Calculated properties

cubic PbTiO3 (space group Pm-3m) / PBE (remark: doubtful) / electron effective mass 0.68 electron masses
orthorhombic IrAgCuIn (space group Pmmm, No. 47), (001) biaxial strain, ε∥ = -2.25%, ε⊥ = 0 / WC / density of states within about 0.2 eV of the Fermi level 0.252 states/eV per atom / mean Fermi velocity 7.061 10⁵ m/s
rock-salt LiCl (space group Fm-3m), +0.8% uniaxial strain along [001] / PBE / volume 17.1 Å³ per atom; vs experiment: unstrained LiCl (Fm-3m): volume = 17.00 Å³/atom (diffraction)
half-Heusler TiNiSn (space group F-43m, No. 216), (001) biaxial strain, ε∥ = +2.25%, ε⊥ = 0 / PBE / lowest optical phonon at the zone centre (negative if imaginary) 193.9 cm⁻¹
Si2GeO6 (space group C222), +1% biaxial strain in the (001) plane / r²SCAN / longest distance from Ge to its first shell of neighbours 1.729 Å / strain normal to the (001) plane -1.245 %
PbBiO2Cl (space group Cmcm) / PBEsol / lattice constant a 5.623 Å / lattice constant b 12.25 Å / lattice constant c 5.580 Å / density 8.355 g/cm³ / mean distance to the nearest neighbour 2.476 Å; vs experiment: a = 5.627, b = 12.425, c = 5.575 Å (diffraction, on the paper's own axes), density = 8.16 g/cm³ (perite)
Pt3Zn3Sn2 (space group Pmm2) / PBE / formation energy -0.29 eV per atom
orthorhombic Mg5S3SeTe (space group Imm2, No. 44) / MACE-MPA-0 (machine-learned potential) / lowest optical phonon at the zone centre (negative if imaginary) 47.41 cm⁻¹